{"compound": "SrCuP2O7", "space_group": "P21/c", "system": "at T = 300 K", "method": "r2SCAN", "phononic part of the thermal conductivity [W/(m·K)]": 2.3, "κ_lat without phonon-isotope scattering [W/(m·K)]": 2.3, "lattice thermal conductivity at a grain size of 100 nm [W/(m·K)]": 1.9, "lattice thermal diffusivity [mm²/s]": 1.0, "ρc_v [MJ/(m³ K)]": 2.23, "C_v-weighted anharmonic phonon linewidth as % of frequency": 2.1}
{"compound": "Ca2TeSe", "space_group": "R-3m", "system": "at T = 300 K", "method": "r²SCAN+rVV10", "phononic part of the thermal conductivity [W/(m·K)]": 6.8, "κ_lat without phonon-isotope scattering [W/(m·K)]": 7.2, "lattice thermal conductivity at a grain size of 100 nm [W/(m·K)]": 4.3, "lattice thermal diffusivity [mm²/s]": 4.9, "ρc_v [MJ/(m³ K)]": 1.38, "C_v-weighted anharmonic phonon linewidth as % of frequency": 1.2}
{"compound": "CaSi2O5", "space_group": "P-1", "system": "at 600 K", "method": "r2SCAN", "phononic part of the thermal conductivity [W/(m·K)]": 3.9, "κ_lat without phonon-isotope scattering [W/(m·K)]": 3.9, "lattice thermal conductivity at a grain size of 100 nm [W/(m·K)]": 3.4, "lattice thermal diffusivity [mm²/s]": 1.1, "ρc_v [MJ/(m³ K)]": 3.48, "C_v-weighted anharmonic phonon linewidth as % of frequency": 2.9}
{"compound": "Ga4TeSe3", "space_group": "P63mc", "system": "at T = 300 K", "method": "r²SCAN+rVV10", "κ_ph ∥ a [W/(m·K)]": 18, "lattice thermal conductivity along [010] [W/(m·K)]": 18, "c-axis lattice thermal conductivity [W/(m·K)]": 0.82}
{"compound": "NbCl4", "space_group": "C2/m", "system": "at T = 300 K", "method": "r²SCAN+rVV10", "phononic part of the thermal conductivity [W/(m·K)]": 2.7, "κ_lat without phonon-isotope scattering [W/(m·K)]": 2.8, "lattice thermal conductivity at a grain size of 100 nm [W/(m·K)]": 2.2, "lattice thermal diffusivity [mm²/s]": 1.7, "ρc_v [MJ/(m³ K)]": 1.56, "C_v-weighted anharmonic phonon linewidth as % of frequency": 2.4}
{"compound": "Ba6TeSe3S2", "space_group": "C2/m", "system": "at T = 300 K", "method": "r²SCAN+rVV10", "κ_ph ∥ a [W/(m·K)]": 3.0, "lattice thermal conductivity along [010] [W/(m·K)]": 3.4, "c-axis lattice thermal conductivity [W/(m·K)]": 3.1}
{"compound": "CrGeS3", "space_group": "P21/m", "system": "at 600 K", "method": "r²SCAN+rVV10", "κ_ph ∥ a [W/(m·K)]": 4.2, "lattice thermal conductivity along [010] [W/(m·K)]": 6.3, "c-axis lattice thermal conductivity [W/(m·K)]": 0.69}
{"compound": "Li2ZnW2O8", "space_group": "P-1", "system": "at 300 K", "method": "r2SCAN", "phononic part of the thermal conductivity [W/(m·K)]": 3.2, "κ_lat without phonon-isotope scattering [W/(m·K)]": 3.3, "lattice thermal conductivity at a grain size of 100 nm [W/(m·K)]": 2.6, "lattice thermal diffusivity [mm²/s]": 1.1, "ρc_v [MJ/(m³ K)]": 2.93, "C_v-weighted anharmonic phonon linewidth as % of frequency": 3.1}
{"compound": "KLi6BiO6", "space_group": "R-3m", "system": "at T = 600 K", "method": "r2SCAN", "κ_ph ∥ a [W/(m·K)]": 3.4, "lattice thermal conductivity along [010] [W/(m·K)]": 3.4, "c-axis lattice thermal conductivity [W/(m·K)]": 3.8}
{"compound": "ZnSnAsP", "space_group": "Cc", "system": "at T = 300 K", "method": "r2SCAN", "κ_ph ∥ a [W/(m·K)]": 22, "lattice thermal conductivity along [010] [W/(m·K)]": 20, "c-axis lattice thermal conductivity [W/(m·K)]": 23, "experiment": "ZnSnAsP (alloy, I-42d): thermal conductivity = 2.3 W/(m K) (300 K, flash thermal diffusivity)"}
{"compound": "Sr2CrN3", "space_group": "P-1", "system": "at T = 300 K", "method": "r2SCAN", "κ_ph ∥ a [W/(m·K)]": 3.3, "lattice thermal conductivity along [010] [W/(m·K)]": 4.4, "c-axis lattice thermal conductivity [W/(m·K)]": 4.8}
{"compound": "Mg14ZnNiO16", "space_group": "P4/mmm", "system": "at 300 K", "method": "r²SCAN+U", "κ_ph ∥ a [W/(m·K)]": 27, "lattice thermal conductivity along [010] [W/(m·K)]": 27, "c-axis lattice thermal conductivity [W/(m·K)]": 28}